According to HSEsol, CdSiN$_2$ (I$\bar{4}$2d) has a calculated band gap of 3.1 eV.

According to r2SCAN+rVV10, ordered Na$_{0.5}$Li$_{0.5}$InPo$_2$ (I$\bar{4}$) has a calculated band gap of 1.0 eV.

At the HSE06 level, ordered ZnSnAs$_{0.5}$P$_{1.5}$ (P3m1) shows a calculated band gap of 0.4 eV.

According to HSE06+D3, potassium titanium fluoride (KTiF$_4$) (P4/mmm) has a calculated band gap of 3.3 eV.

According to DD-r2SCANH with spin-orbit coupling, ordered LiIn$_{0.5}$Al$_{0.5}$S$_2$ (I$\bar{4}$) has a calculated band gap of 4.9 eV.

At the HSE06 level, γ-PdCl$_2$ (P2$_1$/c) shows a calculated band gap of 2.1 eV.

According to HSE06, chalcopyrite GaAlAs2 (I-42d) has a calculated band gap of 2.1 eV.

According to r2SCAN, the Lu-Mg-Co compound Lu$_2$Mg$_2$Co$_{15}$ (P$\bar{3}$m1) has a calculated band gap of 0.0 eV.

At the HSE06 level, sodium tantalum sulfide (Na$_3$TaS$_4$) (P$\bar{4}$3m) shows a calculated band gap of 4.3 eV.

According to HSE06, CaCO$_3$ (R32) has a calculated band gap of 7.1 eV.

Measurements on CsCdBr3 (P63/mmc) find an optical gap of 4.1 eV (experimental value quoted from earlier work). According to HSEsol, cesium cadmium bromide (CsCdBr$_3$) (Cmcm) has a calculated band gap of 4.0 eV.

At the PBE level, the Sc-Ir-Hg compound Sc$_2$IrHg (Fm$\bar{3}$m) shows a calculated band gap of 0.0 eV.

According to r2SCAN, cesium iron niobium selenide (CsFeNbSe$_4$) (I$\bar{4}$) has a calculated band gap of 0.5 eV.

According to DD-r2SCANH with spin-orbit coupling, PbFCl-type YSF has a calculated band gap of 2.8 eV.

At the HSE06 level, ordered RaI$_{0.5}$Br$_{1.5}$ (Pmn2$_1$) shows a calculated band gap of 5.0 eV.

According to HSE06, Cu$_2$SrSiSe$_4$ (Ama2) has a calculated band gap of 2.4 eV.

According to HSE06, AlCl6In2Li (P-3m1, trigonal) has a calculated band gap of 4.3 eV.

At the r2SCAN level, EuLuAl2O6 (Pmc21) shows a calculated band gap of 0.6 eV.

According to DD-r2SCANH with spin-orbit coupling, beta-HfNBr has a calculated band gap of 3.3 eV.

According to r2SCAN+rVV10, U2ScSb3As2 (I4/mmm) has a calculated band gap of 0.0 eV.

According to HSE06, calcium tungsten oxide (CaWO$_4$) (I$\bar{4}$2m) has a calculated band gap of 5.8 eV.

At the HSE06 level, lithium copper sulfide (Li$_5$CuS$_3$) (I$\bar{4}$m2) shows a calculated band gap of 3.4 eV.

According to HSE06, SrCuSbOSe2 (P21/m) has a calculated band gap of 1.9 eV.

According to HSE06, Cs$_3$V$_2$O$_5$F$_5$ (P$\bar{1}$) has a calculated band gap of 3.8 eV.